DFT results

We ran TASK on a neutral vacant Se site (site 3 of 4) in ordered W0.5Mo0.5Se2 (#160) (24-atom simulation cell) and found that its calculated widest gap near the Fermi level is 0.289 eV and its calculated gap between filled and empty levels is 0.289 eV. In experiments on W0.5Mo0.5Se2 (monolayer, P63/mmc), the optical gap is 1.57 eV (monolayer, 300 K, photoluminescence). We ran HSE06 on a neutral Sc vacancy (site 1 of 2) in Y2Sc4InN7 (C2/m) (42-atom cell) and found that its calculated widest gap near the Fermi level is 1.313 eV, its calculated gap between filled and empty levels is 0.000 eV, its net spin moment of the cell is 3 μB and its largest spin moment on one atom is 0.532 μB. We ran DSH on a neutral vacant Ca site in Ca2HgI4 (#166) (28-atom simulation cell) (remark: doubtful) and found that its calculated widest gap near the Fermi level is 2.569 eV. We ran PBEsol on a neutral Ag interstitial in CsRbAgSb (#11) (32-atom simulation cell) (remark: doubtful: the cell, or its vacuum, may be too small for this result) and found that its calculated widest gap near the Fermi level is 0.821 eV. When Rb2TeO4 (I4/mmm) is calculated with MS-B86bl, the calculated widest gap near the Fermi level is 1.693 eV and the calculated gap between filled and empty levels is 1.693 eV. We ran HSE06 on Ba substituting for La (7-fold site) in La2SiO5 (P21/c) (1 in 8) and found that its calculated widest gap near the Fermi level is 4.298 eV, its calculated gap between filled and empty levels is 1.784 eV, its net spin moment of the cell is 1 μB and its largest spin moment on one atom is 0.796 μB. In experiments on La2SiO5 (P21/c), the optical gap is 4.94 eV (undoped, indirect Tauc plot, diffuse reflectance). We ran DSH on As on the Cu site in chalcopyrite copper aluminum selenide (As doping level: 25%) and found that its calculated widest gap near the Fermi level is 1.694 eV and its calculated gap between filled and empty levels is 1.694 eV. As measured, undoped CuAlSe2 (chalcopyrite, I-42d) has a band gap of 2.65 eV (110 K, direct). We ran PBEsol on Li substituting for Mg (site 2 of 2) in Mg2SnZnO4 (Pm) (12.5% Li) and found that its calculated widest gap near the Fermi level is 0.836 eV and its calculated gap between filled and empty levels is 0.000 eV. We ran mTASK on Cs2TlSb (#11) and found that its calculated widest gap near the Fermi level is 1.340 eV and its calculated gap between filled and empty levels is 1.340 eV. We ran HSE06+D3(BJ) on Sb on the Ge site in orthorhombic copper metagermanate (#51) (Sb doping level: 12.5%) (remark: not the ground state) and found that its calculated widest gap near the Fermi level is 1.153 eV, its calculated gap between filled and empty levels is 1.120 eV, its net spin moment of the cell is 7 μB and its largest spin moment on one atom is 0.776 μB. When undoped CuGeO3 (orthorhombic chain germanate, Pmma) is measured, the band gap is 3.5 eV (optical absorption). We ran PBE0 on a neutral K-on-Au antisite in RbKAuSb (Ama2) (32-atom cell) and found that its calculated widest gap near the Fermi level is 1.820 eV and its calculated gap between filled and empty levels is 1.820 eV. When Cl on the Te site (site 1 of 3) in Ag2SnTe3 (#43) (sublattice concentration 1/12) is calculated with HSE06, the calculated widest gap near the Fermi level is 0.576 eV and the calculated gap between filled and empty levels is 0.000 eV. When undoped Ag2SnTe3 (phase not stated) is measured, the band gap is 0.08 eV (electrical). We ran r²SCAN0 on a neutral vacant Sb site (next to 3 Al and 1 Ga) in Ga2AlSb3 (#186) (36-atom simulation cell) and found that its calculated widest gap near the Fermi level is 0.639 eV, its calculated gap between filled and empty levels is 0.639 eV and its largest spin moment on one atom is 0.232 μB. We ran HSE06 on As substituting for Te (3-fold site) in AgTe3I (Pmna) (1 in 24) and found that its calculated widest gap near the Fermi level is 1.428 eV and its calculated gap between filled and empty levels is 0.000 eV. We ran MGGAC on a neutral vacant Mg site (next to 3 S and 1 Se) in Mg2Cd2S3Se (#8) (32-atom simulation cell) and found that its calculated widest gap near the Fermi level is 1.764 eV and its calculated gap between filled and empty levels is 0.462 eV. When I on the Cl site (site 1 of 2) in Cs4AuHCl2 (#10) (sublattice concentration 1/8) is calculated with HISS, the calculated widest gap near the Fermi level is 3.606 eV and the calculated gap between filled and empty levels is 3.606 eV.